First-principles data

Cu3Mg3P4 (space group P-43m) by r²SCAN+rVV10 → density of states within about 0.2 eV of the Fermi level 0.499 states/eV per atom
CuLa2O6Pd (space group R-3) by r2SCAN → density of states within about 0.2 eV of the Fermi level 0.403 states/eV per atom
Pt3S2Se2Te2 (space group P3m1) by LDA → density of states within about 0.2 eV of the Fermi level 0.275 states/eV per atom
Mn6GaGe (space group P4/mmm) by rVV10 (remark: not the ground state) → density of states within about 0.2 eV of the Fermi level 1.260 states/eV per atom, spin polarisation near the Fermi level 42.18 %, shear modulus (Hill average) 59.47 GPa, Young's modulus (Hill average) 160.0 GPa, elastic constant C11 213.3 GPa, elastic constant C12 147.1 GPa
Ru3Ir4Co (space group Amm2), +3% uniaxial strain along [100], other dimensions held by r2SCAN → density of states within about 0.2 eV of the Fermi level 1.106 states/eV per atom, energy relative to the unstrained cell 20.14 meV/atom, uniaxial stress, positive in tension 15.27 GPa
AsCu3Se4 (space group P-43m) by LDA → density of states within about 0.2 eV of the Fermi level 0.427 states/eV per atom
ScPd2Ga4 (space group R-3m) by vdW-DF-C09 → density of states within about 0.2 eV of the Fermi level 0.360 states/eV per atom
Al3Co3NbTa (space group P4mm) by PBEsol → density of states within about 0.2 eV of the Fermi level 0.881 states/eV per atom
CuO (cupric oxide) (space group P4_2/mmc) by PBEsol → density of states within about 0.2 eV of the Fermi level 0.548 states/eV per atom, mean Fermi velocity 3.049 10⁵ m/s
La2Ir3CuGa4 (space group P-4m2), -1% biaxial strain in the (110) plane by optPBE-vdW → density of states within about 0.2 eV of the Fermi level 0.715 states/eV per atom
CoPd (space group Pm-3m), constrained to the CoNi lattice by mBEEF → density of states within about 0.2 eV of the Fermi level 0.697 states/eV per atom, mean Fermi velocity 5.028 10⁵ m/s, spin polarisation near the Fermi level -77.86 %, largest spin moment on one atom 2.036 μB [experimental value: unstrained CoPd (alloy, Fm-3m): ordered moment 2 μB (for Co, neutron diffuse scattering)]
Pt3Ti2W (space group P3m1), P = 12 GPa by PBEsol (remark: doubtful: the average over energy may be far from the value at the Fermi level itself, and can even change the other way) → density of states within about 0.2 eV of the Fermi level 1.072 states/eV per atom
In2S2Te (space group Immm) by PBEsol → density of states within about 0.2 eV of the Fermi level 0.255 states/eV per atom
δ′-NbN (space group P63/mmc), +3% uniaxial strain along [11-20] by optB88-vdW → density of states within about 0.2 eV of the Fermi level 0.222 states/eV per atom, mean Fermi velocity 4.417 10⁵ m/s, energy relative to the unstrained cell 13.91 meV/atom, uniaxial stress, positive in tension 13.33 GPa
CoScSi2Zr (space group C2/m) by r2SCAN → density of states within about 0.2 eV of the Fermi level 0.502 states/eV per atom
CIn2NY6 (space group P4/mmm) by OFR2 → density of states within about 0.2 eV of the Fermi level 0.330 states/eV per atom
Pd5V (space group Cmmm), (100) plane strained biaxially by -2.4% by r2SCAN (remark: doubtful: the average over energy may be far from the value at the Fermi level itself, and can even change the other way) → density of states within about 0.2 eV of the Fermi level 0.978 states/eV per atom
rhombohedral bismuth, uniaxial strain ε = +1.5% along [11-20] by r2SCAN (remark: doubtful: the k-mesh, or the interpolation on it, may be too coarse) → density of states within about 0.2 eV of the Fermi level 0.073 states/eV per atom
Ag2CuIn2Ni (space group P3m1) by LDA → density of states within about 0.2 eV of the Fermi level 0.325 states/eV per atom
FeNi4Zn3 (space group P4/mmm), +2% biaxial strain in the (001) plane by WC → density of states within about 0.2 eV of the Fermi level 0.529 states/eV per atom, spin polarisation near the Fermi level -40.72 %, largest spin moment on one atom 2.777 μB
PdCu4 (space group C2/m) by PBEsol → density of states within about 0.2 eV of the Fermi level 0.325 states/eV per atom
ordered In2SSe0.5Te1.5 (space group Imm2) by PBEsol → density of states within about 0.2 eV of the Fermi level 0.351 states/eV per atom
Pt2S3Se3Ti (space group P3m1), (0001) plane strained biaxially by -1.6% by LDA → density of states within about 0.2 eV of the Fermi level 0.133 states/eV per atom
Ir7Ru (space group Fm-3m) by HSEsol → density of states within about 0.2 eV of the Fermi level 0.685 states/eV per atom